Computed values

Task: estimate the r²SCAN+SOC result for Au-site Cd (Cd_Au) in tetragonal Sc₃NiAu₂ [No. 123] (1-in-8 replacement) (remark: doubtful).
Answer: substitutional energy 1.20 eV

Task: estimate the LDA+U result for Nb-site In (In_Nb) in M-fergusonite LuNbO₄ (1-in-4 replacement).
Answer: total magnetization of the cell 2 Bohr magnetons and maximum atom-resolved spin moment 0.352 Bohr magnetons

Q: What does HSE06 give for a tetragonal Mg₅PdCu₄(110) slab [No. 123] (8.8 Å thin film)?
A: The electron work function is 3.82 eV.

Q: What does r²SCAN give for TaRhCuNi3 [R3m]?
A: The D(E) averaged from about 0.4 eV below to about 0.4 eV above E_F is 0.907 states/eV per atom, the G_VRH is 113.2 GPa, the VRH-averaged elastic modulus E is 294.6 GPa, the excess enthalpy over a mechanical mixture of F4̄3m TaRhNi₄ and F4̄3m TaRhCu₄ is 9.620 meV per atom, the Hill-averaged Poisson ratio is 0.301 and the longitudinal sound speed in the polycrystalline material is 5.759 km s⁻¹.

Q: What does GGA-PBEsol give for a monoclinic Sr₂Ag₂In(010) slab [No. 15] (12.2 Å thin film)?
A: The electron work function is 2.97 eV.

Q: What does HSE06 give for tetragonal Cs₂SnCl₂At₂ [No. 139]?
A: The enthalpy of formation is -1.54 eV/atom.

Q: What does PET-OMAD-S (machine-learned potential) give for B-site Ga (Ga_B) (site 1 of 2) in triclinic InAl₃B₂As₆ [No. 1] (1-in-8 replacement)?
A: The substitutional energy is -2.20 eV.

Task: estimate the r²SCAN result for orthorhombic Mo₂WPt₆Ni₃ [No. 65].
Answer: enthalpy of formation -0.21 eV/atom

Q: What does HSE06 give for Hf2CrB6 [P6/mmm]?
A: The computed E_gap is 0.00 eV.

Q: What does HSEsol give for a rhombohedral K₄BeP₂(112̄0) slab [No. 166] (13.8 Å thin film)?
A: The computed lowest direct band-gap energy E_dir is 1.055 eV.

Q: What does HISS give for a thin (110)-oriented layer of RhCo (~9 Å thick ({100} of the parent cubic lattice), outermost Co replaced by Nb) (remark: doubtful)?
A: The electron work function is 4.93 eV.

Q: What does r²SCAN give for Ga-site Sn (Sn_Ga) (site 2 of 2) in monoclinic Ga₂AlB₂P₅ [No. 8] (1-in-10 replacement)?
A: The lattice constant a is 12.05 angstrom, the cell parameter along the b axis is 3.584 angstrom, the unit-cell edge length c is 8.819 angstrom, the doped-site bond distance d_avg, averaged over the 4 nearest neighbours is 2.480 angstrom and the relative variation of the volume per atom is 0.917 %.

Q: What does GGA-PBEsol give for rhombohedral ordered Cs₀.₂Rb₀.₈I [No. 166]?
A: The electron effective mass is 0.33 m_0.

Q: What does r²SCAN+SOC give for a neutral Pd antisite on the Zr site (Pd_Zr) in orthorhombic ZrPdSi [No. 62] (24-atom supercell)?
A: The computed HOMO-LUMO energy gap ΔE_HL is 0.000 eV.

Task: estimate the rVV10 result for a 2D slab of triclinic MgGeF₄ [No. 1] (N = 2 layers).
Answer: energy of cleavage 0.44 J m-2

Task: estimate the r²SCAN result for Rh-site Pt (Pt_Rh) in cubic MgTiIrRh [No. 216] (1-in-8 replacement).
Answer: D(E) averaged from about 0.4 eV below to about 0.4 eV above E_F 0.379 states/eV per atom

Q: What does MACE-MPA-0 (machine-learned potential) give for the (100) surface of Ag3PSe4 [Pmn21] (3.9 Å film)?
A: The surface energy per unit area is 0.29 J m-2.

Task: estimate the LDA result for the (001) surface of LiCaAs [Pnma] (15.7 Å film).
Answer: E_vac − E_CBM 2.09 eV

Q: What does r²SCAN give for NbSi4C5 [R3m]?
A: The lattice constant a is 3.125 angstrom and the unit-cell edge length c is 39.43 angstrom.

Task: estimate the r²SCAN result for orthorhombic Rb₂CuAuO₄ [No. 38].
Answer: cell volume per atom 20.7 Å³/atom

Q: What does GGA-PBEsol give for the (11-20) surface of Hf4C2AsSe [P-6m2] (5.1 Å film)?
A: The electron work function is 3.84 eV.

Q: What does PET-OMat-S (machine-learned potential) give for MgNi3 [P-4m2]?
A: The C44 is 77.58 GPa and the Hill-averaged Poisson ratio is 0.293.

Experimentally, bulk FePd3 (Pm-3m) has a band gap of 0 eV (a metal, no gap).
Task: estimate the HSE06 result for a rhombohedral FePd₃(112̄0) slab [No. 166] (4.1 Å thin film).
Answer: computed E_gap 0.00 eV

Task: estimate the GGA-PBEsol result for a hexagonal Zr₂V₃Pt(101̄0) slab [No. 194] (4.4 Å thin film).
Answer: D(E) averaged from about 0.2 eV below to about 0.2 eV above E_F 1.645 states/eV per atom

Q: What does GGA-PBEsol give for Cs2Na4CuAgO4 [Cmmm] (remark: doubtful: it relaxed to a cell whose proportions differ from the given one's by over 8%)?
A: The lowest photon energy hν with α ≥ 10 μm⁻¹ is 3.136 eV, the reflectance at 589 nm is 15.64 %, the real part of the complex refractive index at 589 nm is 2.308, the imaginary refractive index (589 nm) is 0.042, the real part of the complex refractive index at 193 nm is 1.139 and the imaginary refractive index (193 nm) is 1.173.

Q: What does r²SCAN+SOC give for a rhombohedral BaSr₂Mg₂In₂(112̄0) slab [No. 166] (5.2 Å thin film) (remark: doubtful: the gap is so narrow that the bands may be crossed or inverted)?
A: The computed lowest direct band-gap energy E_dir is 0.054 eV.

As measured, undoped GaSe (R3m) has a band gap of 2.0 eV.
Q: What does HSE06+D3 give for Ga-site B (B_Ga) (site 2 of 2) in 3R-GaSe (1-in-14 replacement)?
A: The computed widest DOS gap near the Fermi level E_F is 2.012 eV and the computed HOMO-LUMO energy gap ΔE_HL is 2.012 eV.

Q: What does GGA-PBEsol give for YNi2Cu [R-3m]?
A: The enthalpy of formation is -0.26 eV/atom.

Q: What does GGA-PBEsol give for Al3PAsSb [C2221]?
A: The cell volume per atom is 23.9 Å³/atom.

Q: What does r²SCAN+D3(BJ) give for S-site Br (Br_S) (site 1 of 3) in orpiment (As₂S₃) (dopant: Br, 8.33%)?
A: The lattice constant a is 4.333 angstrom, the cell parameter along the b axis is 9.642 angstrom, the unit-cell edge length c is 12.22 angstrom, the doped-site bond distance d_avg, averaged over the 2 nearest neighbours is 2.883 angstrom and the relative variation of the volume per atom is 2.278 %.

Q: What does HSE06 give for Al-site Ta (Ta_Al) in ScAlO₃ perovskite (1-in-8 replacement)?
A: The lattice constant a is 5.263 angstrom, the cell parameter along the b axis is 7.246 angstrom, the unit-cell edge length c is 4.997 angstrom, the doped-site bond distance d_avg, averaged over the 6 nearest neighbours is 2.057 angstrom and the relative variation of the volume per atom is 3.016 %.

Task: estimate the PBEsol+U result for a neutral H interstitial (Hᵢ) in rhombohedral MnB₂TiO₆ [No. 148] (40-atom supercell).
Answer: total magnetization of the cell 21 Bohr magnetons and maximum atom-resolved spin moment 4.625 Bohr magnetons